{"compound": "Ni₂PCl", "space_group": "P-4m2", "system": "+2% equibiaxial strain in (001)", "method": "DFT (PBE)", "length of lattice vector a [Å]": 3.171, "c-axis lattice parameter [Å]": 6.499, "density [g/cm³]": 4.670, "mean nearest-neighbour (NN) spacing [Å]": 2.222, "min. Cl–1NN distance [Å]": 2.374, "longest Cl–X distance (X = first-shell neighbor) [Å]": 2.374}
{"compound": "Li₂CoMnF₇", "space_group": "C2/m", "method": "PBE+U", "length of lattice vector a [Å]": 12.52, "b-axis length [Å]": 7.235, "c-axis lattice parameter [Å]": 7.204, "conventional-cell β [°]": 124.9}
{"compound": "Ba₃SrTa₂O₉", "space_group": "P-3m1", "system": "-0.8% equibiaxial strain in (11-20)", "method": "DFT (PBEsol)", "length of lattice vector a [Å]": 5.882, "c-axis lattice parameter [Å]": 7.560, "density [g/cm³]": 7.320, "mean nearest-neighbour (NN) spacing [Å]": 2.162, "min. Sr–1NN distance [Å]": 2.345, "longest Sr–X distance (X = first-shell neighbor) [Å]": 2.364, "experiment": "unstrained Ba3SrTa2O9 (P-3m1): a = 5.95, c = 7.47 Å (powder)"}
{"compound": "HoTiFe₈Co₃", "space_group": "Imm2", "method": "DFT (PBE)", "length of lattice vector a [Å]": 4.702, "b-axis length [Å]": 8.407, "c-axis lattice parameter [Å]": 8.417}
{"compound": "scandium(III) oxide", "space_group": "R-3c", "system": "pressurized to 15 GPa", "method": "DFT (PBEsol)", "length of lattice vector a [Å]": 5.220, "c-axis lattice parameter [Å]": 13.62, "density [g/cm³]": 4.276, "mean nearest-neighbour (NN) spacing [Å]": 2.009, "average distance from the Sc site to its 6 nearest neighbors [Å]": 2.072, "experiment": "Sc2O3 (cubic, Ia-3) at ambient pressure: density 3.841 g/cm³ (theoretical density)"}
{"compound": "MgCdAl4O8", "space_group": "F-43m", "method": "DFT (PBE)", "length of lattice vector a [Å]": 8.333, "density [g/cm³]": 4.277, "mean nearest-neighbour (NN) spacing [Å]": 1.960, "min. Cd–1NN distance [Å]": 2.095, "longest Cd–X distance (X = first-shell neighbor) [Å]": 2.095}
{"compound": "ZnWO4", "space_group": "P2/c", "method": "rVV10", "length of lattice vector a [Å]": 4.724, "b-axis length [Å]": 5.812, "c-axis lattice parameter [Å]": 4.984, "density [g/cm³]": 7.603, "mean nearest-neighbour (NN) spacing [Å]": 1.891, "conventional-cell β [°]": 90.53, "experiment": "a = 4.68, b = 5.712, c = 4.933 Å (wolframite, powder x-ray diffraction, on the paper's own axes), density 7.872 g/cm³ (wolframite, 298 K, X-ray diffraction)"}
{"compound": "RbLiH₂O₂", "space_group": "Pm", "method": "DFT (PBEsol)", "length of lattice vector a [Å]": 4.494, "b-axis length [Å]": 3.602, "c-axis lattice parameter [Å]": 5.219, "density [g/cm³]": 2.550, "mean nearest-neighbour (NN) spacing [Å]": 1.405, "conventional-cell β [°]": 102.9}
{"compound": "MgZn₄S₃Se₂", "space_group": "R3m", "system": "-0.8% equibiaxial strain in (0001)", "method": "DFT (PBEsol)", "length of lattice vector a [Å]": 3.873, "c-axis lattice parameter [Å]": 48.33, "density [g/cm³]": 4.285, "mean nearest-neighbour (NN) spacing [Å]": 2.349, "min. Zn–1NN distance [Å]": 2.318, "longest Zn–X distance (X = first-shell neighbor) [Å]": 2.440}
{"compound": "ScInAl₂N₄", "space_group": "I-4", "system": "-1% equibiaxial strain in (001)", "method": "DFT (PBE)", "length of lattice vector a [Å]": 4.679, "c-axis lattice parameter [Å]": 9.270, "density [g/cm³]": 4.415, "mean nearest-neighbour (NN) spacing [Å]": 1.968, "min. In–1NN distance [Å]": 2.178, "longest In–X distance (X = first-shell neighbor) [Å]": 2.178}
{"compound": "Mn2AuZn", "space_group": "P4/mmm", "system": "+1.5% uniaxial strain along [110]", "method": "DFT (PBE)", "remark": "not the ground state", "length of lattice vector a [Å]": 3.206, "c-axis lattice parameter [Å]": 6.017, "density [g/cm³]": 9.998, "mean nearest-neighbour (NN) spacing [Å]": 2.693, "min. Au–1NN distance [Å]": 2.754, "longest Au–X distance (X = first-shell neighbor) [Å]": 3.206}
{"compound": "CuPt-ordered InP₀.₅As₀.₅", "system": "+3% equibiaxial strain in (0001)", "method": "DFT (PBE)", "length of lattice vector a [Å]": 4.412, "c-axis lattice parameter [Å]": 20.66, "density [g/cm³]": 4.798, "mean nearest-neighbour (NN) spacing [Å]": 2.625, "min. P–1NN distance [Å]": 2.584, "longest P–X distance (X = first-shell neighbor) [Å]": 2.660}
{"compound": "Ti", "space_group": "P6/mmm", "system": "+1.6% biaxial strain in the (11-20) plane", "method": "DFT-LDA", "length of lattice vector a [Å]": 4.491, "c-axis lattice parameter [Å]": 2.815, "density [g/cm³]": 4.920, "mean nearest-neighbour (NN) spacing [Å]": 2.639, "min. Ti–1NN distance [Å]": 2.551, "longest Ti–X distance (X = first-shell neighbor) [Å]": 2.962, "experiment": "unstrained Ti (phase not stated): density 4510 kg/m³ (100 K); unstrained Ti (ω, P6/mmm): a = 4.625, c = 2.813 Å"}
{"compound": "Co3Cu2", "space_group": "C2/m", "system": "+0.8% biaxial strain in the (100) plane", "method": "DFT (PBEsol)", "length of lattice vector a [Å]": 7.874, "b-axis length [Å]": 3.525, "c-axis lattice parameter [Å]": 5.605, "density [g/cm³]": 9.236, "mean nearest-neighbour (NN) spacing [Å]": 2.439, "min. Co–1NN distance [Å]": 2.407}
{"compound": "ordered Hf₀.₅Zr₀.₅N", "space_group": "P3m1", "method": "DFT (PBE)", "length of lattice vector a [Å]": 3.228, "c-axis lattice parameter [Å]": 15.86, "density [g/cm³]": 10.36, "mean nearest-neighbour (NN) spacing [Å]": 2.266}
{"compound": "Au₃Ag₃Sn₂", "space_group": "Pmm2", "system": "-1.6% uniaxial strain parallel to [010]", "method": "DFT (PBEsol)", "length of lattice vector a [Å]": 3.049, "b-axis length [Å]": 9.247, "c-axis lattice parameter [Å]": 5.342, "density [g/cm³]": 12.70, "mean nearest-neighbour (NN) spacing [Å]": 2.866, "min. Ag–1NN distance [Å]": 2.822}
{"compound": "LiPtVO4", "space_group": "Imma", "method": "PBE+U", "length of lattice vector a [Å]": 5.984, "b-axis length [Å]": 6.177, "c-axis lattice parameter [Å]": 8.693}
{"compound": "SnGeS₂Te₂", "space_group": "Pm", "method": "PBE+D3(BJ)", "length of lattice vector a [Å]": 5.911, "b-axis length [Å]": 3.824, "c-axis lattice parameter [Å]": 6.701, "density [g/cm³]": 5.642, "mean nearest-neighbour (NN) spacing [Å]": 2.659, "conventional-cell β [°]": 97.13}
{"compound": "PbSi₂S", "space_group": "Cm", "system": "pressurized to 1.5 GPa", "method": "rev-vdW-DF2", "length of lattice vector a [Å]": 15.96, "b-axis length [Å]": 3.253, "c-axis lattice parameter [Å]": 11.34, "density [g/cm³]": 5.634, "mean nearest-neighbour (NN) spacing [Å]": 2.416}
{"compound": "Sc₃InGaN₅", "space_group": "Cm", "system": "-2.4% equibiaxial strain in (001)", "method": "DFT (PBEsol)", "length of lattice vector a [Å]": 10.23, "b-axis length [Å]": 3.085, "c-axis lattice parameter [Å]": 7.747, "density [g/cm³]": 5.948, "mean nearest-neighbour (NN) spacing [Å]": 2.148, "min. Sc–1NN distance [Å]": 2.133}
{"compound": "CoNi₃Ge₂Si₂", "space_group": "Pm", "method": "DFT (PBE)", "length of lattice vector a [Å]": 5.366, "b-axis length [Å]": 3.285, "c-axis lattice parameter [Å]": 5.824, "density [g/cm³]": 7.060, "mean nearest-neighbour (NN) spacing [Å]": 2.315, "conventional-cell β [°]": 90.15}
{"compound": "Sc₂GaAlS₆", "space_group": "R3", "method": "DFT (PBEsol)", "length of lattice vector a [Å]": 6.293, "c-axis lattice parameter [Å]": 16.78, "density [g/cm³]": 3.281, "mean nearest-neighbour (NN) spacing [Å]": 2.409, "min. Ga–1NN distance [Å]": 2.381, "longest Ga–X distance (X = first-shell neighbor) [Å]": 2.625}
{"compound": "ellisite (Tl₃AsS₃)", "space_group": "R3m", "method": "DFT (r2SCAN)", "length of lattice vector a [Å]": 9.700, "c-axis lattice parameter [Å]": 7.108, "density [g/cm³]": 6.745, "mean nearest-neighbour (NN) spacing [Å]": 2.596, "experiment": "a = 9.57, c = 6.991 Å (diffraction), density 7.1 g/cm³ (ellisite, synthetic)"}
{"compound": "Co2Si", "space_group": "Pnma", "system": "no spin", "method": "DFT (PBE)", "length of lattice vector a [Å]": 4.869, "b-axis length [Å]": 3.701, "c-axis lattice parameter [Å]": 7.053, "density [g/cm³]": 7.625, "mean nearest-neighbour (NN) spacing [Å]": 2.304, "experiment": "Co2Si (Pnma): a = 4.906, b = 3.729, c = 7.09 Å (powder, Guinier X-ray diffraction, on the paper's own axes), density 7.28 g/cm³ (273 K)"}
{"compound": "Na₉Ga₄", "space_group": "Cmcm", "system": "pressurized to 1 GPa", "method": "DFT (r2SCAN)", "length of lattice vector a [Å]": 5.251, "b-axis length [Å]": 9.099, "c-axis lattice parameter [Å]": 26.67, "density [g/cm³]": 2.532, "mean nearest-neighbour (NN) spacing [Å]": 2.849, "min. Na–1NN distance [Å]": 2.962}
{"compound": "Co₃NiSi₈", "space_group": "Pmmm", "system": "+1.5% uniaxial strain parallel to [100]", "method": "DFT (PBE)", "length of lattice vector a [Å]": 3.850, "b-axis length [Å]": 5.319, "c-axis lattice parameter [Å]": 7.598, "density [g/cm³]": 4.911, "mean nearest-neighbour (NN) spacing [Å]": 2.313, "min. Ni–1NN distance [Å]": 2.342}
{"compound": "rutile ferrous fluoride", "system": "+2% equibiaxial strain in (001)", "method": "DFT (r2SCAN)", "length of lattice vector a [Å]": 4.740, "c-axis lattice parameter [Å]": 3.259, "density [g/cm³]": 4.257, "min. Fe–1NN distance [Å]": 1.994, "longest Fe–X distance (X = first-shell neighbor) [Å]": 2.121, "lattice strain perpendicular to the (001) planes [%]": -2.136, "experiment": "unstrained FeF2 (rutile, P42/mnm): a = 4.69, c = 3.31 Å, density 4.28 g/cm³"}
{"compound": "Co₆HfZr₂Si₆", "space_group": "C2/m", "system": "-0.8% equibiaxial strain in (001)", "method": "DFT (r2SCAN)", "length of lattice vector a [Å]": 14.10, "b-axis length [Å]": 5.209, "c-axis lattice parameter [Å]": 5.485, "density [g/cm³]": 7.489, "mean nearest-neighbour (NN) spacing [Å]": 2.338, "min. Zr–1NN distance [Å]": 2.845}
{"compound": "Ta₃Al₃C₅", "space_group": "P6₃/mmc", "method": "DFT (PBEsol)", "length of lattice vector a [Å]": 3.240, "c-axis lattice parameter [Å]": 26.64, "density [g/cm³]": 9.377, "mean nearest-neighbour (NN) spacing [Å]": 2.080, "min. C–1NN distance [Å]": 1.871, "longest C–X distance (X = first-shell neighbor) [Å]": 2.251}
{"compound": "TiNb4VN6", "space_group": "Pmm2", "system": "at 12 GPa", "method": "DFT (r2SCAN)", "length of lattice vector a [Å]": 3.016, "b-axis length [Å]": 4.298, "c-axis lattice parameter [Å]": 9.154, "density [g/cm³]": 7.760, "mean nearest-neighbour (NN) spacing [Å]": 2.117, "min. V–1NN distance [Å]": 2.062}
{"compound": "GdMo₄Si₂", "space_group": "P4₂/mnm", "method": "PBE+U", "length of lattice vector a [Å]": 7.438, "c-axis lattice parameter [Å]": 4.342}
{"compound": "CdZn₅SeTe₅", "space_group": "P3m1", "method": "DFT (PBEsol)", "length of lattice vector a [Å]": 4.274, "c-axis lattice parameter [Å]": 21.20, "density [g/cm³]": 5.726, "mean nearest-neighbour (NN) spacing [Å]": 2.600, "min. Cd–1NN distance [Å]": 2.743, "longest Cd–X distance (X = first-shell neighbor) [Å]": 2.782}